{"formula": "BaMgAg2As2O8", "sg": "P-3", "xc": "TM", "calculated band-gap energy [eV]": 1.86}
{"formula": "Ge10SSeTe8", "sg": "C2/m", "xc": "PBEsol", "average Ge-site bond length (6 nearest neighbors) [Å]": 2.909}
{"formula": "CdBa2Br6", "sg": "P-31m, trigonal", "xc": "r2SCAN+rVV10", "calculated minimum vertical band gap [eV]": 3.595}
{"formula": "In2Ta3Te6", "sg": "R32, rhombohedral", "xc": "PBEsol", "ΔEf [eV atom⁻¹]": -0.28}
{"formula": "Sr3Al", "sg": "P4/mmm", "xc": "r2SCAN", "ΔEf [eV atom⁻¹]": -0.06}
{"formula": "GaPdCa", "sg": "P2_1/c, monoclinic", "case": "(100) biaxial strain, ε = +3%", "xc": "PBEsol", "D(E) averaged from about 0.4 eV below to about 0.4 eV above EF [states/eV per atom]": 0.420, "energy difference ΔE with respect to the unstrained lattice [meV/atom]": 8.595, "average in-plane normal stress (+ tensile, − compressive) [GPa]": 2.158}
{"formula": "Al4ZnAs4Te", "sg": "R3m, rhombohedral", "case": "in the ZnAl4As4Se lattice", "xc": "MACE-MPA-0 (machine-learned potential)", "K0 [GPa]": 89}
{"formula": "ZnIrF6", "sg": "P-31c", "xc": "SevenNet-0 (machine-learned potential)", "volume per atom [Å³ per atom]": 13.0}
{"formula": "Pt5Co", "sg": "C2/m, monoclinic", "xc": "PET-OMat-S (machine-learned potential)", "Hill shear modulus [GPa]": 71.86, "Young's modulus (Voigt–Reuss–Hill average) [GPa]": 194.6, "Poisson's ratio νH in the Hill approximation": 0.354, "vL (polycrystal) [km/s]": 4.078, "polycrystalline transverse sound velocity [km/s]": 1.940, "θD from elastic constants [K]": 263.5}
{"formula": "AuLaO3", "sg": "Ama2, orthorhombic", "xc": "PBEsol", "volume per atom [Å³ per atom]": 14.8, "lab value": "AuLaO3 (Pbcm): volume = 15.02 Å³/atom (diffraction)"}
{"formula": "Ni8AuCoV2", "sg": "P-4m2, tetragonal", "xc": "MACE-MPA-0 (machine-learned potential)", "remark": "without LO-TO splitting", "maximum zone-center phonon frequency (no LO-TO splitting) [cm^-1]": 410}
{"formula": "ordered Ta0.5Nb0.5C", "sg": "P-6m2, hexagonal", "case": "at 10 GPa", "xc": "optB88-vdW", "volume per atom [Å³ per atom]": 10.9}
{"formula": "InCo6O8", "sg": "Fm-3m, cubic", "xc": "r2SCAN", "D_calc [g/cc]": 5.458, "average nearest-neighbor distance ⟨dNN⟩ [Å]": 1.895, "cell length a [Å]": 8.987, "average Co-site bond length (4 nearest neighbors) [Å]": 1.872}
{"formula": "Si2H6Zn", "sg": "P2_1/c, monoclinic", "xc": "HSE06+D3", "calculated band-gap energy [eV]": 3.50}
{"formula": "Zr2HfSe6", "sg": "P-31c, trigonal", "xc": "optB86b-vdW", "mh* (harmonic average over directions) [m_e]": 0.244}
{"formula": "SrBa2I6", "sg": "P-62m, hexagonal", "case": "uniaxial strain ε = -1.6% along [11-20]", "xc": "HSE06", "calculated band-gap energy [eV]": 3.83}